With r2SCAN, we obtain for the (100) face of MgZn2O3 (Imm2) (top layer MgZn2O3, then MgZn2O3) a Mg surface-atom displacement along the outward normal, referenced to the slab center of -0.10 Å, a Zn surface-atom displacement along the outward normal, referenced to the slab center of -0.25 Å and an O surface-atom displacement along the outward normal, referenced to the slab center of -0.02 Å.

Calculations on H_i in HgZnSe2 (I-42d) with r2SCAN+rVV10 with HSE06 band edges yield a (+1/0) donor level above the valence band of 1.00 eV and a (+1/0) donor level below the conduction band of 0.00 eV.

With r2SCAN with HSE06 band edges, we obtain for N_O in BaZnTe2O7 (Ama2) (4b (0.25 0.48 0.97), allowed μi giving the lowest defect E_form) a formation energy ΔEf with the Fermi level at the center of the bandgap of 3.76 eV.

Calculations on Ag in dilute solid solution in VCr2C (Cmcm) with r2SCAN (remark: it replaces V) yield a ΔH_sol at saturation of 2.15 eV and a volume change ΔV of 4.6 Å³ per solute atom.

With r2SCAN, we obtain for a random alloy of Ba0.25Ca0.75MoO4 (I41/a) an average Ba–O nearest-neighbor distance of 2.68 Å and an average Ca–O nearest-neighbor distance of 2.49 Å.

Calculations on V_S in YPS4 (I4_1/acd) (32g site at (0.09, 0.11, 0.0)) with r2SCAN with HSE06 band edges (remark: further charges may be stable) yield a (+2/+1) double donor level above the valence band of 0.75 eV, a (+2/+1) double donor level below the conduction band of 2.46 eV, a (+1/0) donor level above the valence band of 1.08 eV and a (+1/0) donor level below the conduction band of 2.13 eV.

Calculations on the (10-10) face of MgMn3Ru3As4 (P-6m2) (top layer Mn, then 2 As) with r2SCAN yield an E_vac − EF of 4.26 eV.

With r2SCAN, we obtain for GdRu2P2 (I4/mmm) (remark: One compound that might be among its lowest competing phases, Gd5Ru19P12 (from the Materials Project, space group P-62m, with 36 atoms in its primitive cell), went uncalculated, so the energy above the hull may be too low) an energy above hull (E_hull) of 0.0 meV/atom.

With r2SCAN, we obtain for the (10-10) face of YH3 (P6_3cm) (top layer H, then YH, H and YH3) a calculated electronic band gap of the surface of 0.14 eV.

Calculations on S_O in monoclinic Dy2O3 (C2/m) (Wyckoff position 2a (0, 0, 0)) with r2SCAN with HSE06 band edges (remark: further charges may be stable; 4f levels left out) yield a (+3/+2) triple donor level above the valence band of 0.47 eV, a (+3/+2) triple donor level below the conduction band of 5.09 eV, a (+2/+1) double donor level above the valence band of 0.77 eV, a (+2/+1) double donor level below the conduction band of 4.79 eV, a (+1/0) donor level above the valence band of 0.85 eV and a (+1/0) donor level below the conduction band of 4.71 eV.

Calculations on the (011) surface of Li3NbO4 (P2/c) (ending in Li2O over O) with r2SCAN yield a Li surface-atom displacement along the outward normal, referenced to the slab center of -0.07 Å and an O surface-atom displacement along the outward normal, referenced to the slab center of 0.10 Å.

With r2SCAN, we obtain for the (010) face of YTa6C3S6 (C2/m) (top layer Ta2CS2, then YTa2CS2) a directionally averaged tensile surface stress of 2.3 N/m.

Calculations on Se vacancy in Ag2SiSe3 (P21/c) (site 4e at 0.04 0.75 0.85, in the growth that favours it most) with r2SCAN with HSE06 band edges (remark: further charges may be stable) yield a formation energy ΔEf with the Fermi level at the center of the bandgap of 1.38 eV.

With r2SCAN+rVV10, we obtain for the (001) face of αII-VO(PO4) (top layer O, then 4 O) an O surface-atom displacement along the outward normal, referenced to the slab center of 0.03 Å.

With r2SCAN, we obtain for the (100) face of NiPdTe (Pnma) (top layer Te, then Ni) a Te surface-atom displacement along the outward normal, referenced to the slab center of 0.02 Å.

Calculations on the (102) face of Sr2Sc2(B2O5)(BO3)2 (P-1) (top layer O, then O and 2 O, from the bulk band edges) with HSE06 yield an IP of 6.95 eV.

With r2SCAN, we obtain for a neutral Mg vacancy in Mg6Cu16Si7 (Fm-3m) (Mg-rich) an unrelaxed defect formation energy of 1.51 eV and a total magnetic moment change ΔM of 0.0 Bohr magnetons.

With r2SCAN, we obtain for the (110) face of Tl2Fe3S4 (Ibam) (top layer Fe, then 2 S, Tl and Fe) a directionally averaged tensile surface stress of -0.4 N/m.

Calculations on MgCrO4 (Cmcm) with r2SCAN with HSE06 band edges (remark: only lower bounds) yield an n-type doping limit below the CBM of -0.18 eV.

With r2SCAN, we obtain for the (111) surface of ScCo2 (Fd-3m) (ending in Co over Sc) an E_vac − EF of 3.42 eV.

Calculations on Tm_Rb in RbTmP4O12 (P2_1/c) with r2SCAN with HSE06 band edges (remark: further charges may be stable) yield a zero-phonon line for hole capture in charge state +1 of 4.84 eV, a relaxation energy for hole capture in charge state +1 of 1.20 eV, a ⟨ħω⟩ (h⁺ capture, initial q = +1) of 70 meV, a classical barrier height Eb for nonradiative h⁺ capture at q = +1 of 2.76 eV, a peak photon energy emitted if hole capture by the +1 charge state is radiative of 3.64 eV and an emission linewidth at 300 K for hole capture by the +1 charge state of 0.73 eV.

Calculations on the (001) surface of scheelite-type CaMoO4 (I41/a) (ending in 2 O over CaMo, from the bulk band edges) with HSE06 yield an IP of 8.55 eV.

Calculations on the (041) face of Ta2NiS5 (Cmcm) (top layer S (out of 3 S), then S (out of TaS), half a plane of Ta, Ni, S, Ta (out of TaS), 3 S, 2 S (out of 3 S) and TaS) with r2SCAN+rVV10 yield a directionally averaged tensile surface stress of 0.2 N/m.

With r2SCAN with HSE06 band edges, we obtain for Zr_Sc in Y3ScO6 (Ia-3) (remark: further charges may be stable) a (+1/0) donor level above the valence band of 4.51 eV and a (+1/0) donor level below the conduction band of 0.86 eV.